| Formula | Symmetry | System | Theory | Remark | Result | experiment |
|---|---|---|---|---|---|---|
| Ba2CdO3 | I4/mmm | - | SevenNet-l3i5 (machine-learned potential) | without LO-TO splitting | highest zone-center phonon frequency 477 cm⁻¹ | - |
| Mn8Te3Se5 | Cm | - | PBEsol+DMFT | not the ground state | largest lasting moment of a d shell in the paramagnet 3.892 μB; largest instantaneous moment of a d shell 4.002 μB | - |
| WSSe | P-6m2 | P-6m2 configuration, 7% heteroatomic pairs | HSE06@PBE | - | calculated band gap 0.68 eV | WSSe (P3m1): optical gap 1.84 eV (film, 1 layer, photoluminescence band centre) |
| TaMoC2 | P-6m2 | - | DFT (LDA) | - | formation energy -0.24 eV per atom | - |
| Mg6SSeTe4 | P3m1 | - | MACE-MPA-0 (machine-learned potential) | - | shear modulus (Hill average) 13.77 GPa; Young's modulus (Hill average) 37.18 GPa; elastic constant C11 60.87 GPa; elastic constant C12 33.49 GPa; elastic constant C13 28.46 GPa; elastic constant C33 69.56 GPa | - |
| LaCuO3 | Ama2 | - | DFT (r2SCAN) | - | hole mass (harmonic mean over directions) 2.863 m_e | - |
| Ni10CuPd | P-6m2 | - | MACE-MPA-0 (machine-learned potential) | - | shear modulus (Hill average) 76.12 GPa; Young's modulus (Hill average) 201.2 GPa; elastic constant C11 308.7 GPa; elastic constant C12 158.1 GPa; elastic constant C13 107.2 GPa; elastic constant C33 329.2 GPa | - |
| InAlTe2 | R-3m | - | DFT (PBEsol) | - | density of states within about 0.2 eV of the Fermi level 0.298 states/eV per atom; mean Fermi velocity 6.897 10⁵ m/s; energy relative to the I4/mcm structure 58.58 meV/atom | - |
| La2Cu3ZnSn4 | P-4m2 | +0.75% equibiaxial strain in (001) | DFT (PBEsol) | - | volume 21.4 Å³ per atom | - |
| AuIn3P2Te2 | P-4m2 | - | DFT (LDA) | without LO-TO splitting | highest zone-center phonon frequency 308 cm⁻¹ | - |
| TiCo2Sn | P4/mmm | (001) biaxial strain, ε_∥ = +1%, ε_⊥ = 0 | DFT (LDA) | - | density of states within about 0.2 eV of the Fermi level 0.907 states/eV per atom; mean Fermi velocity 1.853 10⁵ m/s; spin polarisation near the Fermi level -22.79 %; largest spin moment on one atom 0.679 μB | unstrained TiCo2Sn (Fm-3m): ordered moment 1.03 μB (for Co, Moment per Co) |
| HgAt2 | I-42d | - | DFT (r2SCAN) | - | bulk modulus 9 GPa | - |